Crystal & Space group & System & measured & Method & Remark & Result \\
\hline
In₂Ag₂Au₇(110) slab & #12 & 18.6 Å film & - & PBEsol & - & work function φ 4.60 eV \\
trirutile Bi₂MgO₆ & - & Mg-site W (W_Mg), 1 in 4 & - & vdW-DF3-opt2 & - & calculated gap between the highest occupied and lowest unoccupied levels 0.000 eV \\
Pt₂HfScSr(100) slab & #119 & 9.1 Å film & - & mBEEF & doubtful: it includes the strain energy of another functional's geometry & surface energy per unit area 1.29 J/m^2 \\
Ag₂RbKO₄ & #38 & - & - & DD-r²SCANH & - & calculated band-gap energy 3.54 eV \\
Sc2Al3N5 & Imm2 & C substituting for N (next to 4 Al), 1 in 25 & - & r²SCAN+rVV10 & doubtful: it includes the strain energy of another functional's geometry & ΔE_sub 4.73 eV \\
Bi₂S₂Te & #166 & - & - & HSE06+D3 & - & average volume per atom 29.1 Å3/atom \\
LaRhBN & P4/nmm & (001) surface, 14.9 Å film & - & PBEsol & - & density of states within about 0.2 eV of the Fermi energy 0.239 states/eV per atom \\
Sr2FeNiO6 & Fm-3m & Cu substituting for Fe, 1 in 4 & - & WC & - & density of states within about 0.4 eV of the Fermi energy 0.636 states/eV per atom; largest on-site spin moment 2.668 μ_B \\
InAl4PSb4 & I-4 & (100) surface, 9.6 Å film & - & HSE06 & - & ionization potential (IP) 5.21 eV \\
InSbS & #8 & ultrathin sheet, 1 layer & - & HSE06+D3 & - & average electron effective mass 0.65 mₑ \\
Bi₂Sn₂Cs₂I₃Br₉ & #1 & - & - & HSE06 & - & calculated band-gap energy 3.08 eV \\
GaTi₃Zr₃Sb₂ & #189 & - & - & r2SCAN & - & average volume per atom 19.9 Å3/atom \\
GaMg₃(11-20) slab & #187 & 9.5 Å film & - & HSE06 & - & calculated band-gap energy 0.00 eV \\
Ta9Pd25Si2 & Immm & middle pair & - & SevenNet-l3i5 (machine-learned potential) & - & pairwise interaction energy ΔE_int (positive = repulsive) -0.152 eV \\
AlAgYLa(110) slab & #99 & 5.0 Å film & - & HSE06 & - & calculated band-gap energy 0.00 eV \\
VOF₂ & #9 & - & - & TM & - & largest on-site spin moment 1.010 μ_B \\
tetragonal Mo₅Si₃ & #140 & Si-site Sb (Sb_Si) (next to 8 Mo and 2 Si), 1 in 18 & - & LDA & - & density of states within about 0.4 eV of the Fermi energy 0.667 states/eV per atom \\
Al₂Ni₂CoTi(010) slab & #65 & 12.4 Å film & - & r2SCAN & - & density of states within about 0.2 eV of the Fermi energy 0.481 states/eV per atom \\
CuCo₃(11-20) slab & #166 & 6.1 Å film & - & r2SCAN & - & mean nearest-neighbour distance 2.372 Å; geometric slab thickness excluding atomic radii 4.895 Å; shortest interatomic distance d_min 2.321 Å \\
D022 Pd₃Ta & #139 & Ta-site Al (Al_Ta), 1 in 9 & - & r²SCAN+SOC & doubtful: it includes the strain energy of another functional's geometry & ΔE_sub -0.49 eV \\
Cu5AlP & P4/mmm & Se substituting for P, 1 in 4 & - & PBEsol & - & density of states within about 0.4 eV of the Fermi energy 0.315 states/eV per atom \\
Fe₁₁BrO₁₆ & #25 & - & - & HSE06 & - & density of states within about 0.4 eV of the Fermi energy 0.137 states/eV per atom; spin polarization ratio near the Fermi energy -99.99 %; largest on-site spin moment 4.130 μ_B \\
Hf3TiSSe7 & P3m1 & neutral Li interstitial, 36-atom cell, from the pure elements & - & PET-OMAD-S+D3(BJ) (machine-learned potential) & - & formation enthalpy -1.86 eV \\
Pt₂La₅(001) slab & #15 & 3.6 Å film & - & PBEsol & - & work function φ 2.78 eV \\
CdI2-type CaI₂ & - & ultrathin sheet, 1 layer & - & LDA & - & calculated minimum direct band gap 4.241 eV \\
trirutile V₂WO₆ & - & - & ordered moment = 0.9 μB (for V, neutron powder diffraction) & OFR2 & - & density of states within about 0.4 eV of the Fermi energy 0.434 states/eV per atom; spin polarization ratio near the Fermi energy 93.61 %; largest on-site spin moment 1.724 μ_B \\
CrInFBr₂ & #123 & neutral Cr vacancy (V_Cr), 30-atom cell & - & PBEsol & - & density of states within about 0.4 eV of the Fermi energy 0.208 states/eV per atom; spin polarization ratio near the Fermi energy 99.27 %; total spin moment m_s of the cell 18 μ_B; largest on-site spin moment 3.083 μ_B \\
La₄SbTe₇ & #115 & Te-site I (I_Te) (site 2 of 5), 1 in 14 & - & PBEsol & - & density of states within about 0.4 eV of the Fermi energy 0.206 states/eV per atom \\
hexagonal Gd₂O₃ & - & - & - & PBEsol+U & - & largest on-site spin moment 6.848 μ_B \\
NiRh₃(111) slab & #221 & 4.3 Å film & - & PBEsol & - & work function φ 5.24 eV \\
CsRb2CrF6 & Fm-3m & - & - & vdW-DF & doubtful: it includes the strain energy of another functional's geometry & mixing enthalpy with respect to Fm-3m Rb₃CrF₆ and Fm-3m Cs₃CrF₆ 46.48 meV atom⁻¹ \\
InPdBa(10-10) slab & #189 & 20.1 Å film & - & PBEsol & - & work function φ 2.25 eV \\